Calculated properties

According to HSEsol, In3ScAl2N6 (P31m) (-2.4% uniaxial strain along [11-20]) has a calculated minimum direct energy gap of 2.139 eV.

At the HSE06@PBE level, ordered Sn0.25Ge0.75Se (Pm) shows a calculated minimum direct energy gap of 1.325 eV.

At the DFT (LDA) level, CdZnSSe (R3m) shows a calculated minimum direct energy gap of 1.255 eV. Measurements on Cd0.5Zn0.5S0.5Se0.5 (wurtzite, P63mc) find a band gap of 2.45 eV (film, 300 K, optical transmission).

According to PBE0@PBE, ZnCd2Cl6 (P-3m1) (uniaxial [11-20] strain of +1.5%) has a calculated minimum direct energy gap of 5.726 eV.

At the PBE+rVV10L level, InLuLa2O6 (R3) shows a calculated minimum direct energy gap of 3.562 eV.

According to DFT (PBE), AlInO3 (R3c) (biaxially strained by +2.25% in the (0001) plane, cell otherwise fixed) has a calculated minimum direct energy gap of 2.244 eV.

At the DFT (LDA) level, Si2GeO6 (C222) (ε_biax = -1% in the (100) plane) shows a calculated minimum direct energy gap of 4.718 eV.

At the DFT (r2SCAN) level, ordered Mg0.5Zn0.5Te (P-4m2) shows a calculated minimum direct energy gap of 2.157 eV.

According to WC, TiO2-II (Pbcn) (-1.5% uniaxial strain along [001]) has a calculated minimum direct energy gap of 2.756 eV. Experimentally, unstrained TiO2 (anatase, I41/amd) has a smallest direct gap of 3.5 eV.

According to PBE0@PBE, W2SSe3 (Pmn21) (-2.25% biaxial strain in the (001) plane) has a calculated minimum direct energy gap of 2.137 eV.

According to hybrid DFT (HSE06), Sr2CaSn3O9 (P4/mmm) (at 4.5 GPa) has a calculated minimum direct energy gap of 4.493 eV.

At the optB86b-vdW level, SnGe3TeSe3 (Pm) shows a calculated minimum direct energy gap of 0.697 eV.